DFT results

* Ra2CaPtO6 (Fm-3m): mBEEF electronic density of states near the Fermi level (within about 0.4 eV) 0.665 states/eV per atom
* VB (vanadium monoboride) (Pnma): PET-OMat-S (machine-learned potential) atomic volume 9.1 Å³/atom [measured: VB (Cmcm): volume 9.16 Å³/atom (295 K, diffraction)]
* scandium indium nitride (ScInN$_2$) (R3m), Ge substituting for N (site 1 of 8), on 1 of 24 sublattice sites: DFT-r2SCAN lattice parameter a 3.281 Å, lattice parameter c 63.62 Å, average bond length at the dopant site (6 nearest neighbors) 2.507 Å, change in cell volume per atom 3.031 %
* MnNi intermetallic (Pmma): DFT-PBEsol lattice parameter a 3.944 Å, length of lattice vector b 2.401 Å, lattice parameter c 4.334 Å, crystallographic density D$_x$ 9.192 g/cm³, avg. NN distance r$_{NN}$ 2.377 Å, mean nearest-neighbour (NN) distance of nickel for a coordination number of 12 2.443 Å
* sodium zinc oxide (Na$_2$ZnO$_2$) (P2$_1$/c), neutral Na-site vacancy (site 1 of 2), 40 atoms per supercell, pure elements as reference: DFT-r2SCAN formation energy 3.18 eV
* Ba2Sr2PbGeS8 (Pm): PET-OMat-S (machine-learned potential) (remark: doubtful: the cell and its end members may not have kept one structure) mixing energy relative to BaSrGeS$_4$ and BaSrPbS$_4$ in the P21/m structure 9.503 meV atom⁻¹
* scandium silver gallium sulfide (ScAg$_2$GaS$_4$) (I-4), neutral Ag interstitial, 32 atoms per supercell, pure elements as reference: DFT-PBEsol formation energy 1.79 eV
* In$_5$NP$_4$(11-20) (R3m), 8.1 Å slab: DFT-r2SCAN calculated E$_g$ 1.15 eV